Simulation summary

With DFT-LDA, we obtain for monoclinic Cd3SiGe2N6 in C2/m, No. 12 an average volume per atom of 10.4 A^3/atom. Calculations on monoclinic Pt2Pd2GeSi in Cm, No. 8 (-1.2% [010] uniaxial strain) with PET-MAD-S 1.6 (machine-learned potential) yield an average volume per atom of 15.8 A^3/atom. With r2SCAN+D3(BJ), we obtain for monoclinic RuO4 in C2/c, No. 15 (+1.5% biaxial strain parallel to (100)) an average volume per atom of 14.9 A^3/atom. Calculations on Sn2SrCaTi4O12 in I4/mmm with DFT-LDA yield an average volume per atom of 11.4 A^3/atom. With PET-MAD-S 1.6 (machine-learned potential), we obtain for rhombohedral SiC in R3m, No. 160 an average volume per atom of 10.6 A^3/atom. In the lab, SiC (P3m1) shows a volume of 10.34 Å³/atom (diffraction). Calculations on 2H-SnS2 in P-3m1 (-3.6% biaxial strain in the (0001) plane) with revPBE+D3(BJ) yield an average volume per atom of 20.6 A^3/atom. With r2SCAN meta-GGA, we obtain for Se in C2/m (at 3 GPa) an average volume per atom of 21.8 A^3/atom. When Se (P21/c) at ambient pressure is measured, the volume is 29.81 Å³/atom (299 K, diffraction). With r2SCAN meta-GGA, we obtain for NaNbN2 in R-3m (+3% biaxial strain in the (0001) plane) an average volume per atom of 12.5 A^3/atom. Calculations on trigonal NbMoSSe3 in P3m1, No. 156 (+2% [1-100] uniaxial strain) with GFN1-xTB (tight binding) yield an average volume per atom of 18.5 A^3/atom. With PET-OMat-S (machine-learned potential), we obtain for orthorhombic ScTaH2 in Pmmm, No. 47 (+1.5% biaxial strain parallel to (001)) an average volume per atom of 11.6 A^3/atom. Calculations on tetragonal InSb in P4/mmm, No. 123 with r2SCAN meta-GGA yield an average volume per atom of 28.8 A^3/atom. When InSb (F-43m) is measured, the volume is 33.85 Å³/atom (diffraction). Calculations on trigonal Zn2SeTe in P3m1, No. 156 (-2.4% [0001] uniaxial strain) with DFT (PBE) yield an average volume per atom of 26.2 A^3/atom.